{"compound": "MgSr", "space_group": "Pm-3m, no. 221", "method": "r2SCAN+D3(BJ)", "volume [Å³ per atom]": 36.2}
{"compound": "orthorhombic magnesium germanium nitride", "method": "PET-OMat-S (machine-learned potential)", "volume [Å³ per atom]": 12.1}
{"compound": "EuDy2O4", "space_group": "Pnma", "method": "PBE+U", "volume [Å³ per atom]": 14.9}
{"compound": "delta′-dititanium nitride", "method": "PBEsol", "volume [Å³ per atom]": 12.3, "experimental value": "volume 12.58 Å³/atom (diffraction)"}
{"compound": "ordered PtS0.75Se1.25", "space_group": "P3m1, no. 156", "system": "ordered P3m1 structure with 25% unlike-atom pairs", "method": "r2SCAN+D3(BJ)", "volume [Å³ per atom]": 20.1}
{"compound": "zinc-blende copper monochloride", "space_group": "F-43m, no. 216", "method": "PBEsol", "volume [Å³ per atom]": 18.5, "experimental value": "volume 19.90 Å³/atom (diffraction)"}
{"compound": "ordered Sn0.25Si0.75O2", "space_group": "C2, no. 5", "method": "SevenNet-0 (machine-learned potential)", "volume [Å³ per atom]": 16.5}
{"compound": "ZnMgGeO4", "space_group": "Imma, no. 74", "method": "PBEsol", "volume [Å³ per atom]": 10.6}